W<sub>2</sub>TaMo<sub>3</sub> (space group P4mm)
functional: DFT (PBEsol)
cell volume per atom: 15.8 Å³/atom

BaPtCu4 (space group P-6m2)
functional: r2SCAN meta-GGA
cell volume per atom: 17.2 Å³/atom

AgCd2InS4 (space group I-42m)
functional: DFT (PBEsol)
cell volume per atom: 24.3 Å³/atom

Ta<sub>5</sub>Ru (space group Cmmm), +1.5% uniaxial deformation along [100]
functional: DFT (PBEsol)
cell volume per atom: 16.9 Å³/atom

Y<sub>3</sub>Au<sub>2</sub>Ga (space group P4/mmm)
functional: HSE12s
cell volume per atom: 23.3 Å³/atom

Zr<sub>2</sub>N (space group P4<sub>2</sub>/mnm)
functional: DFT (PBEsol)
cell volume per atom: 15.7 Å³/atom

SrP (space group P-6m2)
functional: r2SCAN meta-GGA
cell volume per atom: 28.9 Å³/atom
measured: SrP (P-62m): volume 28.14 Å³/atom (diffraction)

Ag2MnInO4 (space group C2/m)
functional: HISS
cell volume per atom: 13.4 Å³/atom

CdHgZn<sub>2</sub>Te<sub>4</sub> (space group P-42m)
functional: r2SCAN+D3(BJ)+SOC
cell volume per atom: 31.2 Å³/atom

NbTi2Mo3 (space group Amm2)
functional: HSE06 hybrid DFT
cell volume per atom: 16.0 Å³/atom

ZnSnP2 (space group P-4m2)
functional: DFT (PBEsol)
cell volume per atom: 22.2 Å³/atom

Lu<sub>2</sub>ScF<sub>9</sub> (space group R-3)
functional: rev-vdW-DF2
cell volume per atom: 13.3 Å³/atom

InGa4P3As2 (space group R3m), at 1.5 GPa
functional: r2SCAN+D4+SOC
cell volume per atom: 21.6 Å³/atom

Ca3SbIBr2 (space group P4/mmm)
functional: HSE06 hybrid DFT
cell volume per atom: 34.3 Å³/atom

HfSi2GeO8 (space group Cmm2)
functional: PET-OMAD-S (machine-learned potential)
cell volume per atom: 9.3 Å³/atom

gray selenium, under 2 GPa pressure
functional: DFT-LDA
cell volume per atom: 21.8 Å³/atom
measured: Se (P3121) at ambient pressure: volume 27.26 Å³/atom (diffraction)

Rb2K2Sr3CaAs4 (space group Fmm2)
functional: MACE-MPA-0+D3(BJ) (machine-learned potential)
cell volume per atom: 35.4 Å³/atom

ScAuZnIn (space group F-43m)
functional: r2SCAN meta-GGA
cell volume per atom: 18.5 Å³/atom

Sn<sub>4</sub>Se<sub>3</sub>Te (space group R-3m), -0.75% biaxial strain parallel to (0001)
functional: HISS
cell volume per atom: 28.0 Å³/atom

scheelite strontium tungstate
functional: MACE-MPA-0+D3(BJ) (machine-learned potential)
cell volume per atom: 15.0 Å³/atom

BeCd<sub>2</sub>Te<sub>3</sub> (space group Cmc2<sub>1</sub>)
functional: r2SCAN meta-GGA
cell volume per atom: 30.4 Å³/atom

SrCo2Al3 (space group P6/mmm)
functional: AM05
cell volume per atom: 16.6 Å³/atom

L12 ZrRh<sub>3</sub> (space group Pm-3m), +1.2% biaxial strain parallel to (111)
functional: DFT (PBEsol)
cell volume per atom: 15.1 Å³/atom
measured: unstrained ZrRh3 (Pm-3m): volume 15.06 Å³/atom (diffraction)

InAlZn<sub>2</sub> (space group P4/mmm)
functional: r2SCAN meta-GGA
cell volume per atom: 17.7 Å³/atom